compound; space group; system; functional; remark; theoretical E_gap [eV]; experiment
BaCa4Mg; P4/mmm; -; mBEEF; -; 0.00; -
InCo7; Fm-3m; constrained to the Rh7In lattice; HSEsol; -; 0.00; -
1T-HfS2; P-3m1; at 8 GPa; HSE06+D3; -; 1.01; HfS2 (P-3m1) at ambient pressure: band gap 2.02 eV (300 K, transmittance and thermoreflectance)
Ti2VHfN4; Pmmm; -; hybrid DFT (HSE06); -; 0.00; -
BiZrLi; P4/nmm; -; HSEsol; -; 0.00; -
ZnMgS2; R3m; -; CAM-B3LYP; doubtful: differences from other cells or methods may come from unequal k-meshes, smearings or other settings; 6.54; -
RhFeBaP2; I-4m2; -0.5% uniaxial strain parallel to [001]; DFT (PBEsol); -; 0.00; -
purple plague (Al2Au); -; +1.2% biaxial strain parallel to (001); hybrid DFT (HSE06); -; 0.00; unstrained Al2Au (Fm-3m): band gap 0 eV (a metal, no gap)
Hg4PbTe5; Imm2; -; DFT (LDA); -; 0.51; -
Cd4AsPAt2; I-4; -; DFT (PBEsol); -; 0.38; -
1T-ZrSe2; P-3m1; -; HISS+SOC; -; 1.10; band gap 1.2 eV (1T)
ScLi2NaP2; P-3m1; -; DD-RSH-CAM; -; 1.04; -
Ni6NbSi; P-6m2; -; SCAN+rVV10; -; 0.00; -
Al2BP3; Imm2; -; DFT (LDA); -; 0.73; -
BiScNa2S4; P2/m; -; r²SCAN+D3(BJ)-ATM; -; 2.04; -
Y3Mg5; I4/mmm; constrained to the Mg5Sc3 lattice; MS2; -; 0.00; -